Simulation summary

According to DFT (PBEsol), tetragonal HfPbO4 in I41/a has a volume of 11.9 Å³ per atom.
According to optPBE-vdW, orthorhombic Mg2In in Immm has a volume of 23.3 Å³ per atom.
At the OFR2 level, orthorhombic BeB2C2 in Pnnm shows a volume of 7.6 Å³ per atom.
According to DFT (PBEsol), zinc-blende CoN (pressurized to 9 GPa) has a volume of 9.0 Å³ per atom.
At the BLYP+D3(BJ) level, rhombohedral BiAsSe3 in R3m shows a volume of 25.6 Å³ per atom.
According to DFT (PBEsol), Al4NP3 in P-4m2 has a volume of 17.3 Å³ per atom.
At the PET-OMat-S (machine-learned potential) level, Sc2Ag3 in I4/mmm (at 5 GPa) shows a volume of 18.6 Å³ per atom.
According to AM05, rhombohedral Mg2NCl in R-3m has a volume of 14.0 Å³ per atom.
At the r²SCAN-L level, rhombohedral CsBaN3O6 in R3 shows a volume of 18.5 Å³ per atom.
According to r2SCAN meta-GGA, tetragonal MgSiN2 in I-42d (pressurized to 15 GPa) has a volume of 9.8 Å³ per atom.
According to DFT (PBEsol), monoclinic RbTlCuAuI4 in C2 ([100] axis strained uniaxially by -1%) has a volume of 36.9 Å³ per atom.
According to r2SCAN meta-GGA, tetragonal ZrIr2Cu in P4/mmm has a volume of 15.0 Å³ per atom.
According to PET-OMat-S+D3(BJ) (machine-learned potential), trigonal ordered Ga0.625Al0.375Te0.125Se0.875 in P3m1 (biaxially strained by -2.25% in the (0001) plane) has a volume of 24.3 Å³ per atom.
At the SOGGA level, hexagonal Cs3AgTe in P63/m shows a volume of 45.8 Å³ per atom.
At the r2SCAN meta-GGA level, hexagonal NaKTe in P-62m shows a volume of 36.8 Å³ per atom. As measured, NaKTe (Pnma) has a volume of 33.78 Å³/atom (diffraction).
At the DFT-LDA level, Ti3Os in Immm shows a volume of 14.9 Å³ per atom.
According to r²SCAN+rVV10, orthorhombic ordered RbI0.5Cl0.5 in Amm2 has a volume of 41.5 Å³ per atom.
According to PET-MAD-S 1.6 (machine-learned potential), tetragonal K3Zn2F7 in I4/mmm has a volume of 14.4 Å³ per atom. Experiment gives it a volume of 14.54 Å³/atom (diffraction).
According to r2SCAN meta-GGA, Pt5Al in Cmmm has a volume of 14.9 Å³ per atom.
At the DFT (PBEsol) level, cubic ScPd4Au in F-43m shows a volume of 16.2 Å³ per atom.
At the optB88-vdW level, monoclinic ordered Zr0.5Ti0.5Te2 in P2/m shows a volume of 29.1 Å³ per atom.
At the HSE06 hybrid DFT level, SrPt5 in P6/mmm (-1.2% biaxial strain in the (10-10) plane) shows a volume of 18.3 Å³ per atom. Experimentally, unstrained SrPt5 (P6/mmm) has a volume of 18.35 Å³/atom (diffraction).
According to r2SCAN meta-GGA, In3AlNAs3 in Cm has a volume of 22.9 Å³ per atom.
At the TM level, cubic MoCd4 in Im-3m shows a volume of 26.0 Å³ per atom.